Crystal	Symmetry	Theory	Result	experimental value
PbBa₅P₂	I4/mcm	HSE06	calculated smallest direct gap 0.23 eV; calculated energy gap including spin-orbit interaction 0.07 eV; calculated minimum vertical band gap in the presence of SOC 0.13 eV	-
Pb4Sn3WO13	R3m	r²SCAN	calculated smallest direct gap 2.26 eV; calculated energy gap including spin-orbit interaction 1.55 eV	-
C₂₂H₁₄Br₂N₂	Pnc2	HSE06	calculated smallest direct gap 4.24 eV; calculated energy gap including spin-orbit interaction 4.12 eV	-
KNiAl₂(PO₄)₃·2H₂O	C2/c	HSE06	calculated smallest direct gap 6.07 eV	-
Mn₂CuCsCl₈	P3̄	HSE06	calculated smallest direct gap 0.93 eV	-
SrSbO₃	P2₁/c	HSE06	calculated smallest direct gap 2.87 eV; calculated energy gap including spin-orbit interaction 1.97 eV; calculated minimum vertical band gap in the presence of SOC 2.84 eV	-
PuNiCeO₆	P3̄1c	HSE06	calculated smallest direct gap 2.35 eV	-
β-VNaO₃	-	HSE06	calculated smallest direct gap 4.71 eV; calculated energy gap including spin-orbit interaction 4.65 eV	VNaO3 (C2/c): band gap = 3.1 eV (powder, 295 K, diffuse reflectance)